r²SCAN+D3(BJ) gives rock-salt InSe [Fm-3m] a DOS within ~0.2 eV of E_F of 0.476 states/eV per atom and an average v_F of 8.569 10⁵ m/s. PBEsol gives Li₂RhInO₄ [P3̄m1] an average volume per atom of 12 Å³ per atom. Measurements on unstrained InS (Pnnm) find a band gap of 1.9 eV (single crystal, 300 K, optical measurements). HSE06@PBE predicts that InS [I4/mcm] (+1.5% uniaxial strain along [001], other dimensions held) has a theoretical band gap E_g of 0.9 eV. PET-OMat-S+D3(BJ) (machine-learned potential) predicts that ordered W₀.₂Mo₀.₈S₂ [Cm] has a ΔH_f of -1.0 eV per atom. Measurements on GeTe (R3m) find a shear modulus of 23.4 GPa (ultrasonic pulse-echo time of flight), a Young's modulus of 50.9 GPa (resonant ultrasound spectroscopy at room temperature), a Poisson's ratio of 0.27 (resonant ultrasound spectroscopy at room temperature) and a longitudinal speed of sound of 2.98 km/s (polycrystal, 300 K, resonant ultrasound). PBEsol predicts that cubic GeTe [Fm3̄m] has an arithmetic mean of the Voigt and Reuss shear moduli of 43.90 GPa, an E_Hill of 103.3 GPa, an energy relative to the R3m phase of 10.69 meV/atom, a Poisson's ratio (Hill) of 0.177 and a longitudinal sound velocity v_l (polycrystalline) of 4.253 km/s. PBE predicts that ordered CdTe₀.₅Se₀.₅ [P4̄m2] (-1.5% biaxial strain in the (001) plane) has a unit-cell parameter a of 4.456 Å, a c lattice constant of 6.504 Å, a density of 5.547 g/cm3, a ⟨d_NN⟩ of 2.728 Å, a shortest Te–neighbor distance in the first coordination shell of 2.822 Å and a longest Te–neighbour distance in the first coordination sphere of 2.822 Å. Experimentally, MoSSe (Janus 2H-type monolayer, P3m1) has a highest zone-centre phonon of 444 cm⁻¹ (monolayer, 10 K, Raman). PBE+D3(BJ) predicts that MoSSe [P6̄m2] (+1.6% biaxial strain in the (0001) plane) (remark: without LO-TO splitting) has a top zone-centre optical mode of 447 cm⁻¹. r²SCAN+D3(BJ)-ATM gives Ag2AuBr3 [P-3m1] a theoretical direct band gap of 0.658 eV.